DFT results

orthorhombic PtAl₃Mo₄ (#35) / PET-OMat-S (machine-learned potential) (remark: without LO-TO splitting) / highest phonon wavenumber at q = 0 (without LO–TO splitting): 381 cm-1
orthorhombic MoCu₃N₄ (#31) / DFT-PBEsol (remark: without LO-TO splitting) / highest phonon wavenumber at q = 0 (without LO–TO splitting): 775 cm-1
orthorhombic Li₃PSe₄ (#31), at 6 GPa / DFT (r2SCAN) (remark: without LO-TO splitting) / highest phonon wavenumber at q = 0 (without LO–TO splitting): 488 cm-1
wurtzite BP, +0.8% uniaxial strain along [11-20] / DFT-PBEsol (remark: without LO-TO splitting) / highest phonon wavenumber at q = 0 (without LO–TO splitting): 805 cm-1 [measured: unstrained BP (zinc blende, F-43m): highest zone-centre phonon 794 cm⁻¹ (300 K, Raman scattering)]